formula & space group & method & volume [Å³/atom] & observed \\
\hline
orthorhombic La2Zn2Ga & Cmmm & r2SCAN meta-GGA & 24 & - \\
monoclinic VSe4I & C2/c & r2SCAN+rVV10 & 28 & - \\
rhombohedral Ce2SeCl2 & R-3m & r2SCAN+rVV10 & 28 & - \\
monoclinic AgBiVO5 & C2/c & r2SCAN meta-GGA & 15 & - \\
rhombohedral AgBi2TeS3 & R-3m & r2SCAN+rVV10 & 27 & - \\
tetragonal LaY3Mg4 & P4/mmm & r2SCAN meta-GGA & 29 & - \\
monoclinic ordered Cs0.5Rb1.5AuP & Pm & r2SCAN+rVV10 & 31 & - \\
orthorhombic TaNiSe3 & Ama2 & r2SCAN+rVV10 & 22 & - \\
CaAg2Bi2 & P21/m & r2SCAN+rVV10 & 27 & - \\
tetragonal CaMnRuP2 & I-4m2 & r2SCAN meta-GGA & 16 & - \\
orthorhombic FeAlH3 & Cmcm & r2SCAN+rVV10 & 7 & - \\
CaTiPt2Ga2 & P-3m1 & r2SCAN meta-GGA & 18 & - \\
RbLiOs2O8 & C2/m & r2SCAN meta-GGA & 17 & - \\
tetragonal ordered Ga0.2Al0.8 & I4/mmm & r2SCAN meta-GGA & 16 & - \\
monoclinic ReP2O7 & P21 & r2SCAN meta-GGA & 13 & - \\
tetragonal Ta3Au4 & I4/mmm & r2SCAN meta-GGA & 17 & - \\
monoclinic K2LaInBr6 & P21/c & r2SCAN+rVV10 & 36 & - \\
monoclinic C12H15ClFN & P21 & r2SCAN+rVV10 & 10 & - \\
orthorhombic RbPO3 & Pnma & r2SCAN meta-GGA & 18 & RbPO3 (P21/c): volume = 16.50 Å³/atom (diffraction) \\
orthorhombic Y2Pt4Al5 & Fmmm & r2SCAN meta-GGA & 18 & - \\
triclinic C15H11N5O & P-1 & r2SCAN+rVV10 & 10 & - \\
monoclinic K3Na2IrO6 & C2/m & r2SCAN meta-GGA & 14 & - \\
orthorhombic CuNiRhO4 & Imma & r2SCAN+U & 11 & - \\
Sc2PSe & R-3m & r2SCAN meta-GGA & 20 & - \\